Crystal; Symmetry; Case; Theory; Remark; Result; measured
monoclinic ZrSSe; C2/m; uniaxially strained by +0.75% along [010]; PBE+rVV10L; -; computed band gap 0.36 eV; ZrSSe (P-3m1): band gap 1.46 eV (single crystal, n-type, approximate)
orthorhombic PtIr2Al6; Pmmm; -; GGA-PBE; -; density of states within about 0.2 eV of the Fermi level 0.396 states/eV per atom; -
Ni; Fm-3m; -; EAM (force field); -; "shear modulus (Hill average) 83.92 GPa; Young's modulus (Hill average) 218.1 GPa; elastic constant C11 241.2 GPa; elastic constant C12 151.2 GPa; elastic constant C44 127.3 GPa; Poisson's ratio (Hill average) 0.299"; shear modulus 77 GPa (approximate), Young's modulus 200 GPa (fcc, 298 K), C11 250 GPa (rounded values), C12 154.9 GPa (fcc, 298 K), C44 122 GPa (single crystal, 298 K, zero magnetic field), Poisson's ratio 0.31 (fcc)
TiMo; Pmm2; -; LDA; doubtful: it includes the strain energy of another functional's geometry; energy of formation -0.09 eV/atom; -
LiPb2C4; Amm2; -; GGA-PBE; -; computed band gap 0.00 eV; -
tetragonal Ga2InC2; I4/mmm; -; GGA-PBEsol; -; energy of formation 0.95 eV/atom; -
rhombohedral CoCdSi2As2; R3m; -; GGA-PBEsol; -; energy of formation 0.07 eV/atom; -
trigonal AlGaSb2; P3m1; -; PET-MAD-S 1.6 (machine-learned potential); -; volume 29.2 Å³/atom; -
γ-indium(II) selenide; -; uniaxially strained by +2% along [11-20]; PBE+D3; -; "energy relative to the unstrained cell 1.865 meV/atom; uniaxial stress, positive in tension 0.980 GPa"; -
monoclinic Sn4SSe6Te; Pm; same cell size and shape as Mo4SSe6Te; LDA; -; computed band gap 0.00 eV; -
cubic Ca3Ni4As4; I-43m; -; GGA-PBE; -; volume 18.2 Å³/atom; -
hexagonal KNbSe2; P6_3/mmc; -3% biaxial (0001) strain at constant perpendicular cell length; GGA-PBEsol; -; computed smallest direct gap 1.492 eV; -
GaInB2N4; P4/mmm; -; PET-MAD-S 1.6 (machine-learned potential); -; lowest optical phonon at the zone centre (negative if imaginary) -705.1 cm⁻¹; -
Sc3TiAl2O9; P4/mmm; -; GGA-PBEsol; -; volume 10.1 Å³/atom; -
tetragonal lead titanium oxide; -; -; PET-OMat-S (machine-learned potential); -; lowest optical phonon at the zone centre (negative if imaginary) 93.90 cm⁻¹; -
CsCl-type MnZn; -; -2.4% biaxial strain parallel to (001); GGA-PBE; -; net moment 0.00 μB/atom; -
rutile hafnium dioxide; P4_2/mnm; -3% biaxial strain parallel to (001); GW (G0W0 from PBE); -; computed smallest direct gap 5.461 eV; unstrained HfO2 (monoclinic, P21/c): smallest direct gap 5.61 eV (powder, 300 K, diffuse reflectance)
cubic RbAgF3; Pm-3m; relaxed from Cmmm; SevenNet-0 (machine-learned potential); -; energy of formation -1.84 eV/atom; -
tetragonal Pt2GeSi; P4/mmm; at a pressure of 8 GPa; GGA-PBE; doubtful; lattice constant c 6.703 Å; -
monoclinic Zn2Al5; C2/m; -3% biaxial strain parallel to (001); GGA-PBE; -; computed band gap 0.00 eV; -
rhombohedral ScAlBi2; R-3m; -; GGA-PBE; -; volume 27.1 Å³/atom; -
orthorhombic FeCoB2; Amm2; -; r²SCAN; doubtful: it includes the strain energy of another functional's geometry; energy of formation -0.24 eV/atom; -
trigonal zinc silicon nitride (ZnSiN2); P3m1; +0.75% biaxial strain parallel to (0001); vdW-DF-cx; -; volume 10.7 Å³/atom; -
Ca2H2ClBr; P4mm; -3% biaxial strain in the (001) plane, other dimensions held; PBE+D3(BJ); -; "mean distance to the nearest neighbour 2.453 Å; shortest distance from H to its first shell of neighbours 2.231 Å; longest distance from H to its first shell of neighbours 2.277 Å"; -